[WC] Zn2SeTe (I-42d): directionally averaged hole effective mass (harmonic mean) = 0.204 m_e
[r2SCAN] tetragonal LiSrBi (P4/nmm, tetragonal): directionally averaged hole effective mass (harmonic mean) = 0.212 m_e
[r2SCAN+D3(BJ)] monoclinic Cu2In2SeS3 (C2, monoclinic): directionally averaged hole effective mass (harmonic mean) = 0.267 m_e, alloy formation enthalpy from the I-42d parent compounds CuInSe2 and CuInS2 = 2.233 meV per atom
[PBEsol] hexagonal MoTe2 (P-6m2, hexagonal): directionally averaged hole effective mass (harmonic mean) = 0.888 m_e
[r2SCAN] Ir8Te3S9 (P1): directionally averaged hole effective mass (harmonic mean) = 0.530 m_e, alloy formation enthalpy from the Pbcn parent compounds Ir2S3 and Ir2Te3 = 133.6 meV per atom
[r2SCAN] rhombohedral Li2HCl (R-3m, rhombohedral): directionally averaged hole effective mass (harmonic mean) = 0.853 m_e
[LDA] trigonal KLi2LuSb2 (P-3m1, trigonal): directionally averaged hole effective mass (harmonic mean) = 0.173 m_e
[r2SCAN+D3(BJ)] Sc2BiSbTe6 (Pm): directionally averaged hole effective mass (harmonic mean) = 0.546 m_e
[MVS] Ga4B2N4AsP (Cm) (remark: doubtful): directionally averaged hole effective mass (harmonic mean) = 0.332 m_e
[r2SCAN] tetragonal Ga4PAs2Sb (I-4, tetragonal): directionally averaged hole effective mass (harmonic mean) = 0.131 m_e
[HLE17] trigonal SrCa2O3 (P-3m1, trigonal): directionally averaged hole effective mass (harmonic mean) = 1.043 m_e
[BEEF-vdW] orthorhombic CuAl2PSe2 (F222, orthorhombic): directionally averaged hole effective mass (harmonic mean) = 0.503 m_e
[LDA] SnZn3S4 (P-43m) (remark: doubtful: the gap is so narrow that the bands may be inverted): directionally averaged hole effective mass (harmonic mean) = 0.679 m_e
[PBEsol] NiMoO4 (Cmcm): directionally averaged hole effective mass (harmonic mean) = 1.595 m_e, VRH shear modulus G = 44.69 GPa, isotropic Young's modulus in the Voigt–Reuss–Hill (VRH) scheme = 111.8 GPa, largest local magnetic moment (spin contribution) = 1.524 Bohr magnetons, polycrystalline Poisson's ratio ν (Hill average) = 0.250, aggregate compressional wave velocity V_P = 5.212 km/s [measured: NiMoO4 (C2/m): ordered moment = 1.62 μB (for Ni, 1.5 K, neutron powder diffraction)]
[rev-vdW-DF2] Sn2PtS4Se2 (Cm), sheet, 1 layer: directionally averaged hole effective mass (harmonic mean) = 0.402 m_e
[HSE06+D3(BJ)] triclinic HgVO3 (P-1, triclinic) (remark: doubtful): directionally averaged hole effective mass (harmonic mean) = 0.832 m_e